Calculated properties

compound & symmetry & experiment & functional & smallest direct gap from eigenvalue self-consistent GW0 [eV] \\
\hline
InTiTaO6 & P42nm & - & evGW0 from r²SCAN & 4.40 \\
HgIn2S4 thiospinel & - & smallest direct gap = 1.75 eV (optical reflection) & evGW0 from r²SCAN & 1.85 \\
CsBrCl2 & #62 & - & evGW0 from r²SCAN & 5.92 \\
Na2TiO3 & C2/c & - & evGW0 from r²SCAN & 6.89 \\